First-principles data

Measurements on GaAl2N3 (alloy, P63mc) find a band gap of 4.87 eV (film, optical transmittance and reflectance). HSE06 gives GaAl₂N₃ (gallium aluminum nitride) in No. 156 a computed smallest direct gap of 4.317 eV.
In the lab, LiZnAs (F-43m) at ambient pressure shows a band gap of 1.51 eV. PBEsol+D3 predicts that Nowotny–Juza LiZnAs (at p = 16 GPa) has a computed smallest direct gap of 1.794 eV.
GW (G0W0@PBE) gives ScAuO₂ (scandium gold oxide) in No. 194 a computed smallest direct gap of 2.890 eV.
PBEsol gives dolomite CaMgC₂O₆ in No. 148 a computed smallest direct gap of 5.433 eV.
HSE06@PBE gives cubic perovskite CsCaCl3 in Pm-3m a computed smallest direct gap of 6.922 eV.
PBEsol gives ordered Sc₀.₅Al₀.₅N in No. 123 (+2.4% axial strain in the [110] direction) a computed smallest direct gap of 0.596 eV.
LDA (VWN) gives loellingite FeAs₂ (-1.5% axial strain in the [100] direction) a computed smallest direct gap of 0.452 eV.
r2SCAN predicts that GaAl2NP2 in P3m1 (-0.75% biaxial strain in the (0001) plane) has a computed smallest direct gap of 0.503 eV.
r2SCAN gives CsBr₂F in No. 123 (biaxial ε_∥ = +3%, (001) plane) a computed smallest direct gap of 2.266 eV.
GW (G0W0@PBE) predicts that CaCN2 in R-3m has a computed smallest direct gap of 6.191 eV.
PBEsol predicts that calcite CaCO₃ in No. 167 (+3% axial strain in the [0001] direction) has a computed smallest direct gap of 5.050 eV.
Experiment gives ZnO (P63mc) a band gap of 3.37 eV (powder, 10 K, photoluminescence). TPSS predicts that rock-salt ZnO in Fm-3m has a computed smallest direct gap of 2.155 eV.
HSE06@PBE gives ordered In₀.₅Al₀.₅P₀.₅As₀.₅ in No. 25 (biaxial ε_∥ = -1%, (001) plane) a computed smallest direct gap of 1.851 eV.
LAK gives ordered AlP₀.₅Sb₀.₅ in No. 115 (+1.5% axial strain in the [001] direction) a computed smallest direct gap of 1.242 eV.
PBE0 predicts that ordered Ga₀.₅Al₀.₅Sb in No. 115 (biaxial ε_∥ = +0.75%, (001) plane) has a computed smallest direct gap of 1.690 eV.
In experiments on BP (F-43m), the smallest direct gap is 4.25 eV (film, photo- and electroreflectance). GW (G0W0@PBE) predicts that zinc blende BP (strained +1.12% in shear between [110] and [001]) has a computed smallest direct gap of 4.180 eV.